Simulation summary

1. Ba3SSe2 [P-3m1, trigonal], (11-20) biaxial strain, ε = +2%: DFT (LDA) volume per atom 34 Å³ per atom
2. silicon dioxide (SiO2) [I41/amd, tetragonal], uniaxially strained by -0.5% along [100]: non-SCC DFTB (tight binding) volume per atom 19 Å³ per atom [experiment: unstrained SiO2 (P3121): volume 12.62 Å³/atom (diffraction)]
3. TiIrCuIn [F-43m]: DFT (LDA) volume per atom 15 Å³ per atom
4. HfWCN [P3m1, trigonal]: DFT-PBEsol volume per atom 11 Å³ per atom